First-principles data

| crystal | symmetry | system | method | remark | result | measured |
|---|---|---|---|---|---|---|
| rhombohedral germanium(II) telluride | - | - | PW91 | - | B0 33 GPa | bulk modulus = 36.7 GPa (resonant ultrasound spectroscopy at room temperature) |
| monoclinic Ta2HfSrO8 | Cm, #8 | -1.5% biaxial strain in the (001) plane | DFT (PBE) | - | calculated bandgap 3.25 eV | - |
| orthorhombic NbInSr2S6 | Pmm2, #25 | - | DFT (PBEsol) | - | ΔHf -1.23 eV atom⁻¹ | - |
| monoclinic NbTaLiNaO6 | C2, #5 | -1.5% uniaxial strain along [001] | DFT (PBE) | - | a 5.178 Å; lattice parameter b 9.761 Å; lattice constant c 5.293 Å; density 5.028 g cm⁻³; average nearest-neighbour interatomic distance 2.001 Å; minimum first-shell distance around Ta 1.960 Å | - |
| tetragonal ZnMgO2 | P-4m2, #115 | +1.2% biaxial strain in the (001) plane | GW (G₀W₀@PBE) | - | calculated smallest direct gap 3.567 eV | ZnMgO2 (alloy, P63mc): band gap = 4.5 eV (film) |
| cubic SnAl2PbO6 | Fm-3m, #225 | - | AM05 | - | density of states within about 0.2 eV of the Fermi energy 0.476 states/eV per atom | - |
| orthorhombic GaB3N2As2 | Pmm2, #25 | at 6 GPa | GLLB-SC | - | calculated smallest direct gap 1.150 eV | - |
| hexagonal PbGa2MnO6 | P-6m2, #187 | - | DFT (PBE) | doubtful: it includes the strain energy of another functional's geometry | ΔHf -1.18 eV atom⁻¹ | - |